| Formula | Space group | Case | measured | Theory | Remark | Result |
|---|---|---|---|---|---|---|
| ZrTi2SnSe8 | #3 | - | - | rev-vdW-DF2 | - | density of states within about 0.4 eV of the Fermi energy 0.328 states/eV per atom |
| ZrSn3Se6Te2 | P3m1 | - | - | DFT (LDA) | - | density of states within about 0.4 eV of the Fermi energy 0.255 states/eV per atom |
| Al4NP2Sb | #6 | Pm order with 46% unlike pairs | - | DFT-r2SCAN | - | calculated E_g 0.0 eV |
| TiGe | #65 | on the lattice of TiSi | - | DFT-r2SCAN | - | density of states within about 0.2 eV of the Fermi energy 0.476 states/eV per atom |
| TiRh7 | #225 | - | - | r2SCAN+SOC | - | calculated E_g 0.0 eV |
| Fe2Rh8Zn2SnPb3 | #139 | +0.8% uniaxial strain along [001] | - | DFT-HSE06 | - | calculated E_g 0.0 eV |
| Co2PdNi4 | I4mm | - | - | DFT-PBEsol | - | formation energy from the elements 0.0 eV per atom |
| hydrogen bromide phase III | #36 | - | volume 23.36 Å³/atom (diffraction) | rev-vdW-DF2 | - | cell volume per atom 22 Å^3/atom |
| CdI2-type hafnium diselenide | - | +4.5% uniaxial strain along [1-100] | - | r2SCAN+rVV10 | - | hole eff. mass (directional harmonic avg.) 0.552 m₀; strain energy 17.84 meV per atom; uniaxial stress (tension positive) 5.018 GPa |
| IrCuZn6 | #25 | - | - | DFT-r2SCAN | - | density of states within about 0.2 eV of the Fermi energy 0.281 states/eV per atom; shear modulus (VRH average) 52.42 GPa; Young's modulus (Voigt–Reuss–Hill average) 139.1 GPa; Voigt-Reuss-Hill Poisson ratio ν_VRH 0.327; polycrystalline P-wave velocity 4.513 km/s; polycrystalline transverse sound velocity 2.289 km/s |
| CdSn4Se5 | #87 | -0.75% biaxial strain in the (001) plane | - | DFT-HSE06 | - | calculated E_g 0.2 eV |
| Ca2Sc3GaB4O14 | #146 | - | - | DFT-HSE06 | - | calculated E_g (direct) 6.220 eV |
| ordered PbS0.5Se0.5 | - | free-standing 2D crystal, -0.8% biaxial strain in its plane | - | DFT-r2SCAN | doubtful | IP 4.4 eV |
| NaNbSe2 | P-6m2 | on the lattice of NaNbS2 | - | DFT-HSE06 | - | calculated E_g 1.0 eV |
| UNiGa5 | #123 | - | - | DFT-HSE06 | not the ground state | magnetic moment 0.3 μB per atom |
| BaCu2TiS4 | #23 | - | - | DFT-HSE06 | - | calculated E_g (direct) 1.729 eV; hole eff. mass (directional harmonic avg.) 0.534 m₀ |
| CoPd2PtTe6 | #148 | at 2 GPa | - | DFT-PBEsol | - | cell volume per atom 22 Å^3/atom |
| Na2MgTiS4 | I-42m | - | - | DFT-r2SCAN | - | formation energy from the elements -1.5 eV per atom |
| TaRuCu3Pt | Cm | Cm order with 42% unlike pairs | - | PBEsol+SOC | doubtful: it includes the strain energy of another functional's geometry | formation energy from the elements -0.1 eV per atom |
| Si2CGe | #26 | - | - | DFT-r2SCAN | - | calculated E_g 0.0 eV |
| GeSi5 | #155 | - | - | PET-OMat-S (machine-learned potential) | - | C44 49.91 GPa; Voigt-Reuss-Hill Poisson ratio ν_VRH 0.206; empirical Vickers hardness estimate 8.728 GPa; polycrystalline P-wave velocity 7.439 km/s; polycrystalline transverse sound velocity 4.525 km/s; Debye temperature from elastic wave velocities 540.4 K |
| Ta4Re | I4/m | - | - | TM | doubtful: it includes the strain energy of another functional's geometry | formation energy from the elements -0.2 eV per atom |
| InSb (indium(III) antimonide) | #63 | -1% biaxial strain in the (100) plane | unstrained InSb (zincblende, F-43m): density 5780 kg/m³ (298 K) | DFT-r2SCAN | - | lattice constant a 6.103 angstrom; lattice constant b 6.104 angstrom; c 18.24 angstrom; volumetric mass density 6.938 g cm⁻³; average distance from each atom to its closest neighbor 2.961 angstrom; minimum first-shell distance around In 3.011 angstrom |
| ordered MgS0.25Se0.75 | #38 | +2.4% biaxial strain in the (001) plane | - | DFT-r2SCAN | - | hole eff. mass (directional harmonic avg.) 0.655 m₀; strain energy 4.083 meV per atom; mean biaxial stress (tension positive) 1.056 GPa |